DFT results

compound & symmetry & case & experiment & theory & remark & result \\
\hline
Nb₃Mn & Cmmm & - & - & PET-OMat-S (machine-learned potential) & - & minimum optical phonon frequency ω_min at the Γ point (imaginary modes negative) 106.5 cm^-1 \\
Sr2LuPO6 & Fm-3m & - & - & PBEsol & doubtful & direction-averaged hole mass mh (harmonic mean) 1.504 m_0 \\
ICl3 & P-1 & at 2 GPa & - & HSE06+D3 & - & longest I–X distance (X = first-shell neighbor) 2.347 Å; ΔV/V -17.58 % \\
MgCd₂Sn & P4/mmm & - & - & PBEsol & - & c33 72.57 GPa; c44 10.06 GPa; polarization-averaged intraband plasma energy 8.817 eV; basal-plane Drude plasma energy ħω_p 8.470 eV; Drude plasma frequency for light polarized along c 9.473 eV; directionally averaged resistivity–mean free path product 8.609 10⁻¹⁶ Ω m² \\
rhombohedral MoS₂ & - & - & - & PBEsol+DMFT & - & maximum PM-phase persistent d-shell moment 0.000 μB; maximum instantaneous local moment of a d shell 1.718 μB \\
Si₅CGe₄ & I4̄m2 & +3.6% shear deformation between [110] and [001] & - & r2SCAN & without LO-TO splitting & maximum zone-center phonon frequency (no LO-TO splitting) 560 cm^-1 \\
KNa3H2O2Cl2 & Pm & - & - & PBEsol & - & direction-averaged optical dielectric constant 2.511; directionally averaged long-wavelength refractive index 1.585 \\
K₃Na₃H₄F₂ & Cm & - & - & SevenNet-0 (machine-learned potential) & - & atomic volume 18 Å^3/atom \\
4H-SiC & P63mc & at 10 GPa & SiC (cubic, F-43m) at ambient pressure: smallest direct gap 6.0 eV (300 K) & QSGW & - & calculated min. direct gap 4.786 eV \\
Bi₂In₂S₅O & P1 & - & - & PBEsol & - & direction-averaged optical dielectric constant 10.57; directionally averaged long-wavelength refractive index 3.251 \\
Zr3Cu2 & I4/mmm & - & - & rVV10 & - & heat of formation -0.1 eV per atom \\
ordered CdS₀.₅Te₀.₅ & I4̄2d & - & - & r2SCAN & without LO-TO splitting & maximum zone-center phonon frequency (no LO-TO splitting) 266 cm^-1 \\
ordered Mg₀.₇₅Zn₀.₂₅Se & P4̄3m & - & - & r2SCAN & - & atomic volume 25 Å^3/atom \\
B2AlP2As & I-4m2 & - & - & HSE06 & - & calculated min. direct gap 1.484 eV \\
scheelite LuVO₄ & - & - & highest zone-centre phonon 830 cm⁻¹ (Raman) & r2SCAN & without LO-TO splitting & maximum zone-center phonon frequency (no LO-TO splitting) 843 cm^-1 \\
AlGa₂PO₇ & Cm & - & - & r2SCAN & - & low-frequency dielectric constant 8 \\
Al₇NP₆ & I4̄m2 & - & - & LDA & - & calculated min. direct gap 1.389 eV \\
AlTe & Fm-3m & +0.75% uniaxial strain along [001] & - & PBEsol & - & atomic volume 24 Å^3/atom \\
GaAl₅SbAs₅ & P3m1 & biaxially strained by -3% in the (0001) plane & - & r2SCAN & without LO-TO splitting & maximum zone-center phonon frequency (no LO-TO splitting) 405 cm^-1 \\
BaIrGeO6 & P312 & - & - & rev-vdW-DF2 & not the ground state & magnetic moment 0.2 μ_B/atom \\
NaGaIn₂Cl₆ & R3̄ & - & - & r2SCAN+SOC & - & calculated electronic band gap 2.6 eV \\
Ba₂ScTaO₆ & C2/m & - & Ba2ScTaO6 (Fm-3m): band gap 4.66 eV (powder, diffuse reflectance) & M05 & - & calculated min. direct gap 5.684 eV \\
CaNiC₂ & Amm2 & - & - & PBEsol & - & atomic volume 12 Å^3/atom \\
ordered Sr₀.₅Ca₀.₅Se₂ & P2/c & - & - & PBEsol & - & direction-averaged hole mass mh (harmonic mean) 0.482 m_0 \\